DFT results

PBE+D3(BJ) predicts that P-aurous bromide has a volume per atom of 27.3 Å³/atom. When it is measured, the volume is 28.02 Å³/atom (diffraction).

r²SCAN predicts that zinc blende SiGe has a volume per atom of 21.4 Å³/atom.

LDA gives InAlS3 [P63/mmc] (+1% uniaxial strain along [11-20]) a volume per atom of 20.0 Å³/atom.

revPBE gives B2 NiAl [Pm-3m] (+0.75% biaxial strain in the (001) plane) a volume per atom of 12.4 Å³/atom. As measured, unstrained NiAl (Pm-3m) has a volume of 11.96 Å³/atom (diffraction).

LDA gives GeSi3 [No. 115] a volume per atom of 20.3 Å³/atom.

MACE-MPA-0 (machine-learned potential) predicts that InGa2Sb3 [R3] has a volume per atom of 31.8 Å³/atom.

r²SCAN gives Cu2In3 [C2/m] (at 7.5 GPa) a volume per atom of 17.7 Å³/atom.

CHGNet 0.3.0 (machine-learned potential) gives AlTaO4 (aluminum orthotantalate) [No. 115] (under an applied pressure of 4.5 GPa) a volume per atom of 9.9 Å³/atom. In experiments on AlTaO4 (C2/m) at ambient pressure, the volume is 11.73 Å³/atom (diffraction).

optB88-vdW predicts that CaC2-type LuC2 [I4/mmm] has a volume per atom of 12.7 Å³/atom.

LDA gives Zn4CuGaO6 [P2/m] a volume per atom of 9.4 Å³/atom.

GGA-PBE predicts that Sc2ZrGeO7 [No. 36] has a volume per atom of 12.2 Å³/atom.

LDA predicts that cubic strontium ferrate(IV) has a volume per atom of 10.5 Å³/atom.

MACE-MPA-0 (machine-learned potential) predicts that Cs2ZrI6 (cesium hexaiodozirconate) [No. 225] has a volume per atom of 48.4 Å³/atom.

GGA-PBE predicts that Zr3Mo4Mn6B [P63/mmc] has a volume per atom of 15.6 Å³/atom.

PET-OMat-S (machine-learned potential) gives In4P2NSb [R3m] (-0.5% biaxial strain in the (0001) plane) a volume per atom of 25.6 Å³/atom.

MACE-MPA-0 (machine-learned potential) predicts that Hf2PtNiSn2 [No. 160] has a volume per atom of 20.3 Å³/atom.

AM05 gives W9Zr [P-6m2] a volume per atom of 16.5 Å³/atom.

PET-OMAD-S (machine-learned potential) gives ZrVC2 [No. 166] (-2.4% [11-20] uniaxial strain) a volume per atom of 10.5 Å³/atom.

rev-vdW-DF2 predicts that Al3B5As8 [Pm] has a volume per atom of 17.1 Å³/atom.

GFN1-xTB (tight binding) predicts that WTiS3Se [No. 156] (remark: doubtful: it relaxed to a cell whose proportions differ from the given one's by over 8%) has a volume per atom of 17.1 Å³/atom.

rev-vdW-DF2 predicts that Hg2SeTe [No. 156] (+3% [11-20] uniaxial strain) has a volume per atom of 34.0 Å³/atom.

GGA-PBEsol gives La2PdCuSi4 [Amm2] a volume per atom of 18.8 Å³/atom.

rev-vdW-DF2 gives ReSeTe [P-6m2] a volume per atom of 22.8 Å³/atom.

MACE-MPA-0 (machine-learned potential) gives AuSbSSe [R3m] (at 2 GPa) a volume per atom of 28.3 Å³/atom.